DFT (r2SCAN) gives orthorhombic IrPtGeSi in Pmn21, orthorhombic (remark: doubtful: it includes the strain energy of another functional's geometry) an E_form of -0.6 eV atom⁻¹.
optB88-vdW gives HfMoN2 in P-6m2 an E_form of -1.1 eV atom⁻¹.
DFT (PBE) predicts that monoclinic Pb5ZnS4Se2 in C2/m, monoclinic has an E_form of -0.5 eV atom⁻¹.
DFT (PBE) predicts that trigonal NbSiC2 in P3m1, trigonal (ordered P3m1 structure with 12% unlike-atom pairs) (remark: doubtful: it includes the strain energy of another functional's geometry) has an E_form of 0.0 eV atom⁻¹.
optB86b-vdW gives PdAgCuIn in P3m1 an E_form of 0.0 eV atom⁻¹.
PET-MAD-S 1.6 (machine-learned potential) predicts that InB5N5P in P3m1 (remark: doubtful: it includes the strain energy of another functional's geometry) has an E_form of -0.2 eV atom⁻¹.
In the lab, LiF (Fm-3m) shows a formation enthalpy of -616.9 kJ/mol, or -3.197 eV/atom (298 K, NIST-JANAF thermochemical tables). PET-MAD-S 1.6 (machine-learned potential) gives rock-salt LiF an E_form of -3.2 eV atom⁻¹.
PET-MAD-S 1.6 (machine-learned potential) predicts that trigonal ordered In0.5Ga0.5As0.5Sb0.5 in P3m1, trigonal has an E_form of -0.3 eV atom⁻¹.
r2SCAN+rVV10 predicts that tetragonal CrTaC2 in P4/mmm, tetragonal has an E_form of -0.4 eV atom⁻¹.
LAK predicts that Sn4ZnSe5 in I4/mmm (remark: doubtful: it includes the strain energy of another functional's geometry) has an E_form of -0.3 eV atom⁻¹.
DFT (r2SCAN) predicts that hexagonal SrIn2 in P6/mmm, hexagonal has an E_form of -0.5 eV atom⁻¹.
optB88-vdW predicts that orthorhombic Pt4Pd2Ge3 in Amm2, orthorhombic (remark: doubtful: it includes the strain energy of another functional's geometry) has an E_form of -0.4 eV atom⁻¹.
rev-vdW-DF2 predicts that trigonal MoSeS in P-3m1, trigonal has an E_form of -0.8 eV atom⁻¹.
PBE+D3 predicts that orthorhombic Al3PAs2 in Imm2, orthorhombic has an E_form of -0.6 eV atom⁻¹.
PBE+U gives hexagonal Rb6FeO4 in P63mc, hexagonal an E_form of -1.3 eV atom⁻¹.
PBE+D3(BJ) gives trigonal CuGaSSe in P-3m1, trigonal an E_form of -0.2 eV atom⁻¹.
DFT (PBE) predicts that monoclinic CoAs2P2 in P21/c, monoclinic has an E_form of -0.1 eV atom⁻¹.
MACE-MPA-0+D3(BJ) (machine-learned potential) predicts that trigonal ordered MoS1.5Te0.5 in P-3m1, trigonal (ordered P3m1 structure with 5% unlike-atom pairs) has an E_form of -0.8 eV atom⁻¹.
PET-OMAD-S (machine-learned potential) predicts that hexagonal ScTi6V in P-6m2, hexagonal has an E_form of 0.1 eV atom⁻¹.
MACE-MPA-0 (machine-learned potential) gives rhombohedral La4Ti3O12 in R-3, rhombohedral an E_form of -3.5 eV atom⁻¹.
PW91 gives cubic Cr3Te in Fm-3m, cubic (remark: doubtful) an E_form of 0.5 eV atom⁻¹.
DFT (PBE) predicts that hexagonal Sm2NiAsP in P63/mmc, hexagonal has an E_form of -1.3 eV atom⁻¹.
DFT (PBE) gives Ga3AlO6 in R3 (remark: doubtful: it includes the strain energy of another functional's geometry) an E_form of -2.1 eV atom⁻¹.
DFT (PBE) predicts that trigonal ordered Si0.5Ge0.5 in P3m1, trigonal has an E_form of 0.0 eV atom⁻¹.